First-principles data

Task: estimate the DFT-LDA result for SnIn$_{2}$S (No. 122) (under biaxial strain of -0.75% in the (001) plane).
Answer: atomic volume 29 Å³/atom

Task: estimate the BEEF-vdW result for Sb2N2TeSe (P-1) (remark: doubtful: it relaxed to a cell whose proportions differ from the given one's by over 8%).
Answer: atomic volume 38 Å³/atom

When Sr3SiO (Pnma) is measured, the volume is 25.54 Å³/atom (diffraction).
Task: estimate the MACE-MPA-0 (machine-learned potential) result for cubic antiperovskite Sr$_{3}$SiO.
Answer: atomic volume 26 Å³/atom

Q: What does DFT-LDA give for Pt$_{3}$W (No. 194)?
A: The atomic volume is 15 Å³/atom.

Q: What does r²SCAN give for ScGa4N5 (I-4m2)?
A: The atomic volume is 12 Å³/atom.

Q: What does GGA-PBEsol give for TiLiNaF$_{6}$ (No. 149)?
A: The atomic volume is 12 Å³/atom.

Q: What does r²SCAN give for BiCu$_{4}$Ag$_{4}$Sb$_{3}$ (No. 215)?
A: The atomic volume is 20 Å³/atom.

Task: estimate the r²SCAN result for Au2Cu3 (I4/mmm).
Answer: atomic volume 14 Å³/atom

Task: estimate the WC result for AgSrBa$_{2}$ (No. 123).
Answer: atomic volume 44 Å³/atom

In the lab, ScN (Fm-3m) shows a volume of 11.46 Å³/atom (diffraction).
Task: estimate the GGA-PBEsol result for rock-salt scandium mononitride (No. 225).
Answer: atomic volume 11 Å³/atom

Task: estimate the r²SCAN result for RbVOCl4 (C2).
Answer: atomic volume 26 Å³/atom

Q: What does rSCAN give for ThCr2Si2-type Ru$_{2}$BaAs$_{2}$ (No. 139)?
A: The atomic volume is 21 Å³/atom.